DFT results

Within DFT (PBE), antifluorite Li2Se (space group Fm-3m) is found to have an electron effective mass m* of 0.37 mₑ.
rutile-type osmium dioxide (under biaxial strain of +3% in the (001) plane, other dimensions fixed) was studied in DFT (PBEsol) (remark: without LO-TO splitting), where its highest phonon wavenumber at q = 0 (without LO–TO splitting) equals 631 cm⁻¹. As measured, unstrained OsO2 (P42/mnm) has a highest zone-centre phonon of 725 cm⁻¹ (single crystal, 295 K, Raman).
Within DFT (PBEsol), half-Heusler TiNiSi (remark: doubtful) is found to have an ε(0) of 27.6.
HfTaNb2N4 (space group P-6m2) was studied in DFT (PBEsol), where its min. optical phonon freq. at Γ (imag. as negative) equals 86.62 cm⁻¹, its 300 K lattice-scattering resistivity in the basal plane equals 18.91 μΩ-cm, its phonon-limited resistivity along the c axis at 300 K equals 59.88 μΩ-cm, its λ equals 0.211 and its average distance an electron travels between collisions at 300 K equals 12.60 nm.
AlB2-type ScB2 (space group P6/mmm) was studied in DFT (PBEsol), where its atomic volume equals 9.8 A^3/atom. Experimentally, ScB2 (P6/mmm) has a volume of 10.08 Å³/atom (diffraction).
Within GW (G0W0 from PBE), half-Heusler titanium cobalt antimonide is found to have a calculated energy band gap of 1.44 eV.
rock-salt ZrN (space group Fm-3m) was studied in DFT (PBE), where its density of states within about 0.2 eV of the Fermi energy equals 0.339 states/eV per atom and its average Fermi velocity equals 10.06 10⁵ m/s.
Within r2SCAN meta-GGA, ordered Hf0.5Zr0.5N (space group R3m) is found to have an in-plane ρλ product of 12.65 10⁻¹⁶ Ω m² and a ρ_0λ along c of 12.93 10⁻¹⁶ Ω m².
Within MACE-MPA-0 (machine-learned potential), RuRhAgCu (space group F-43m) is found to have a min. optical phonon freq. at Γ (imag. as negative) of 104.8 cm⁻¹.
Within r2SCAN meta-GGA, Zr2TiN3 (space group P-3m1) is found to have an atomic volume of 11.2 A^3/atom.
LaAl2Ge2 (space group P-3m1) (uniaxially strained by -2% along [0001]) was studied in DFT (PBEsol), where its mean ε_trans equals 0.704 %.
CdAuSn (space group P63/mmc) was studied in DFT (PBEsol), where its min. optical phonon freq. at Γ (imag. as negative) equals 26.49 cm⁻¹.
zirconium silicon sulfide (ZrSiS) (space group P4/nmm) was studied in DFT (PBE), where its atomic volume equals 17.1 A^3/atom. In the lab, ZrSiS (P4/nmm) shows a volume of 16.95 Å³/atom (diffraction).
Within DFT (PBEsol), GaBNP (space group P3m1) (biaxial ε_∥ = +3%, (0001) plane) is found to have an atomic volume of 12.3 A^3/atom.
Within DFT (PBEsol), copper gallium sulfide (CuGaS2) (space group R-3m) is found to have a calculated energy band gap of 0.46 eV. Measurements on CuGaS2 (phase not stated) find a band gap of 2.4 eV (approximate).
Hf2CB (space group R-3m) was studied in r2SCAN meta-GGA, where its in-plane ρλ product equals 8.711 10⁻¹⁶ Ω m² and its ρ_0λ along c equals 17.43 10⁻¹⁶ Ω m².
zinc oxide (ZnO) (space group F-43m) (biaxial ε_∥ = -2%, (001) plane) was studied in WC, where its electron effective mass m* equals 0.12 mₑ. Experimentally, unstrained ZnO (P63mc) has an electron mass of 0.27 m_e (mean value).
Within r2SCAN meta-GGA, Nb2CSn MAX phase is found to have a density of states within about 0.2 eV of the Fermi energy of 0.414 states/eV per atom.
Within GFN1-xTB (tight binding), anatase titanium dioxide (under 1.5 GPa pressure) is found to have a min. optical phonon freq. at Γ (imag. as negative) of -61.86 cm⁻¹.
B2 RuAl (space group Pm-3m) (at 6 GPa) was studied in MS2, where its calculated energy band gap equals 0.00 eV. Experiment gives RuAl (Pm-3m) at ambient pressure a band gap of 0 eV (metallic, no gap).
Within LAK, NbSiC2 (space group P63mc) (remark: doubtful: it includes the strain energy of another functional's geometry) is found to have an E_f of 0.07 eV per atom.
cubic barium chloride (space group Fm-3m) was studied in DFT (PBEsol) (remark: doubtful), where its electron effective mass m* equals 0.92 mₑ.
TaGeSi (space group P4/nmm) was studied in DFT (PBE) (remark: doubtful: it includes the strain energy of another functional's geometry), where its E_f equals -0.27 eV per atom.
Within PW91+SOC, B3P2Sb (space group I-4m2) is found to have a calculated energy band gap of 0.40 eV.
NiAgCu2 (space group I4/mmm) was studied in EAM (force field), where its atomic volume equals 13.3 A^3/atom.
boron nitride (BN) (space group F-43m) (under 4 GPa pressure) was studied in GFN1-xTB (tight binding), where its hole effective mass m_h* harmonically averaged over directions equals 0.741 mₑ.
Within DFT-LDA, ordered Sn0.25Si0.75O2 (space group Immm) is found to have a hole effective mass m_h* harmonically averaged over directions of 1.302 mₑ.
In3Sn (space group I4/mmm) was studied in PBE+D3(BJ) (remark: doubtful: the k-mesh, or the interpolation on it, may be too coarse), where its density of states within about 0.4 eV of the Fermi energy equals 0.452 states/eV per atom.
NiAs-type CuSn (space group P63/mmc) was studied in PET-OMat-S (machine-learned potential), where its atomic volume equals 19.4 A^3/atom. In experiments on it, the volume is 19.33 Å³/atom (diffraction).
D022 titanium trialuminide (uniaxially strained by +0.8% along [001]) was studied in PET-MAD-S 1.6 (machine-learned potential), where its energy relative to the unstrained structure equals 0.572 meV atom⁻¹ and its σ_uniaxial (tensile > 0) equals 1.477 GPa.
Within DFT-LDA, MoSiC2 (space group P-4m2) is found to have an in-plane ρλ product of 7.499 10⁻¹⁶ Ω m² and a ρ_0λ along c of 9.337 10⁻¹⁶ Ω m².
HfSiC2 (space group P3m1) was studied in r2SCAN meta-GGA, where its electron effective mass m* equals 0.35 mₑ.